First-principles data

crystal & symmetry & case & theory & result & observed \\
\hline
V3Ru2Fe2 & C2/m & spins 120° spiral & PBEsol & net magnetic moment μ 0.0 μB/atom & - \\
L10 FePd & - & ↑↑↓ & LDA & average DOS within approximately ±0.4 eV of the Fermi level 1.454 states/eV per atom; spin polarisation in the vicinity of the Fermi level -7.08 %; largest local magnetic moment (spin contribution) 2.576 μ_B; energy referenced to the calculation started from parallel spins 163.6 meV per Fe atom & FePd (P4/mmm): ordered moment = 3.01 μB (for Fe, extrapolated from room temperature to 0 K, by neutron diffraction) \\
Sn$_{2}$S$_{2}$TeSe & Pmc2$_{1}$, orthorhombic & - & r2SCAN+D3(BJ) & heat of formation -0.4 eV per atom & - \\
BaPbAg$_{2}$Te$_{2}$F$_{2}$ & P4mm, tetragonal & - & CAM-B3LYP & calculated bandgap 4.1 eV & - \\
ZrNb$_{2}$Mn$_{3}$ & I4/mmm, tetragonal & - & BEEF-vdW & calculated bandgap 0.0 eV & - \\
Pd$_{3}$Cu$_{3}$Au$_{2}$ & Cmmm, orthorhombic & - & HSE06 & calculated bandgap 0.0 eV & - \\
ScSe$_{3}$ & Cmcm, orthorhombic & - & rev-vdW-DF2 & average DOS within approximately ±0.2 eV of the Fermi level 0.211 states/eV per atom & - \\
rock-salt TbTe & - & +1% biaxial strain parallel to (110) & PBEsol & cell volume per atom 29 A^3/atom & unstrained TbTe (Fm-3m): volume = 28.51 Å³/atom (diffraction) \\
Be$_{2}$Zn$_{2}$STe$_{3}$ & Pmm2, orthorhombic & at p = 2 GPa & mBJ & electron effective mass m* 0.46 mₑ & - \\
CoAl$_{2}$ & Fm$\bar{3}$m, cubic & - & HSE06 & cell volume per atom 15 A^3/atom & - \\
TiGa$_{7}$ & Fm$\bar{3}$m, cubic & -1% biaxial strain parallel to (001) & MACE-MPA-0 (machine-learned potential) & cell volume per atom 17 A^3/atom & - \\
Ga$_{4}$Al$_{3}$P$_{6}$As & R3m, rhombohedral & - & PBEsol & heat of formation -0.5 eV per atom & - \\